Formula	Space group	Case	Theory	Remark	Result	lab value
ordered Mg₀.₅Cd₁.₅Pd₃Si	R3m	-	DFT-PBEsol	doubtful: the cell and its end members may not have kept one structure	energy of mixing from Mg2Pd3Si and Cd2Pd3Si in the R-3m structure -6.295 meV/atom	-
ordered AgZnInTe₀.₅Se₂.₅	P1	-	DFT-HSE06	-	calculated band gap 1.0 eV	-
Pb2AuI7	P-1	-	DFT (LDA)	doubtful	electron effective mass 0.62 electron masses	-
AlO₆Pb₂Ta	Fm-3m	-	DFT-HSE06	-	volume 12 Å³ per atom	-
Al₃CoPt₂Ti₃	P-62m	-	MACE-MPA-0 (machine-learned potential)	-	bulk modulus 157 GPa	-
GeIr	P4/nmm	-	BLYP	-	formation energy 0.0 eV per atom	GeIr (Pnma): formation enthalpy -66.21 kJ/mol (direct synthesis calorimetry)
GaIn₂P₃	I-4m2	at p = 2 GPa	DFT-r2SCAN	-	change in volume -2.552 %	-
Nb2Mo4RhPt	Pmmm	-	DFT-HSE06	doubtful: it includes the strain energy of another functional's geometry	formation energy -0.1 eV per atom	-